Simulation summary

Within DFT-r2SCAN, Ti4NiPt [P4/mmm] is found to have a volume of 15.2 Å³ per atom. In the lab, TbAl2Ge2 (P-3m1) shows a volume of 20.72 Å³/atom (diffraction). Within DFT-r2SCAN, TbAl2Ge2 [P-3m1, no. 164] is found to have a volume of 20.8 Å³ per atom. MgMnBi2S4Cl2 [C2/m, no. 12] was studied in DFT-HSE06 (remark: not the ground state), where its volume equals 23.2 Å³ per atom. Within DFT-r2SCAN, ZrNbRu2 [Fm-3m, no. 225] is found to have a volume of 16.5 Å³ per atom. Within MACE-MPA-0 (machine-learned potential), MgFe6Ge4 [R-3m, no. 166] is found to have a volume of 13.3 Å³ per atom. Ni4CuRhAl8 [Cmmm, no. 65] was studied in PET-OMat-S (machine-learned potential), where its volume equals 13.9 Å³ per atom. ScFeSi [P4/nmm] was studied in PET-OMat-S (machine-learned potential), where its volume equals 15.7 Å³ per atom. WPt2Al4 [C2/m, no. 12] was studied in PET-OMat-S (machine-learned potential), where its volume equals 15.9 Å³ per atom. Within DFT-PBEsol, Bi4P4Te3S [Pm, no. 6] is found to have a volume of 25.7 Å³ per atom. Within DFT-HSE06, Sc4Li3AgSe8 [I-4, no. 82] is found to have a volume of 21.2 Å³ per atom. Ba5CaAs6 [Amm2, no. 38] was studied in DFT-r2SCAN, where its volume equals 34.6 Å³ per atom. RuOs2P12 [P-1] was studied in DFT-PBEsol, where its volume equals 15.4 Å³ per atom.